Simulation summary

- TlAgTe [Pnma]: r2SCAN+rVV10 E_form -0.24 eV/atom; vs observed: formation enthalpy -62.8 kJ/mol (298 K, EMF)
- CsDyZnSe3 [Cmcm]: r²SCAN E_form -1.67 eV/atom
- Cu₂ZnSiTe₂S₂ [C2]: r²SCAN E_form -0.39 eV/atom
- Na2ZrCl6 [R-3]: HSE06+D3 E_form -2.08 eV/atom; vs observed: Na2ZrCl6 (P-3m1): formation enthalpy -1835 kJ/mol (298 K)
- Cd₄Al₆O₁₂Te [I4̄3m]: r²SCAN E_form -2.55 eV/atom
- CaLa₂Te₄ [I4̄2d]: r2SCAN+rVV10 E_form -1.88 eV/atom
- Cr3Si [Pm-3n]: PBEsol E_form -0.40 eV/atom; vs observed: formation enthalpy -30 kcal/mol (298 K)
- Ba₂SiS₄ [Pnma]: r2SCAN+rVV10 E_form -1.92 eV/atom
- Nb₆AuIn [P4/mmm]: r²SCAN E_form -0.09 eV/atom
- Nb₃Al₂C [P4₁32]: r²SCAN E_form -0.56 eV/atom
- Zr₂AsTe₂ [R3̄m]: vdW-DF3-opt2 E_form -1.04 eV/atom
- hematite (Fe₂O₃): r2SCAN+U+rVV10 E_form -1.72 eV/atom; vs observed: formation enthalpy -824.2 kJ/mol (α, 298 K)
- CaCu5-type YCu₅: r²SCAN E_form -0.20 eV/atom
- Sc₂MgIr₃ [Cmmm]: r²SCAN E_form -0.90 eV/atom
- AgZnGaTe3 [C2221]: HSE06 E_form -0.47 eV/atom
- Cs₈Sm₇ScGe₈Se₃₂ [P1]: HSEsol E_form -1.32 eV/atom
- BaTm2ZnO5 [Pnma]: HSE06 E_form -3.03 eV/atom
- Hf3Pd2In3 [P-62m]: r²SCAN E_form -0.51 eV/atom
- gamma-CuBr: HSE06 E_form -0.51 eV/atom; vs observed: formation enthalpy -25.1 kcal/mol (sphalerite, 298 K)
- TlDyTe₄ [P4/nbm]: r2SCAN+rVV10 E_form -0.82 eV/atom
- SbTe₂Se₆ [C2/m]: r2SCAN+rVV10 E_form -0.06 eV/atom
- Cu₃TiS₄ [P4̄3m]: r²SCAN E_form -0.75 eV/atom
- Ag₂ZnSiSeS₃ [Cm]: r2SCAN+rVV10 E_form -0.53 eV/atom
- MgSn₂O₃ [Pnma]: HSEsol E_form -1.74 eV/atom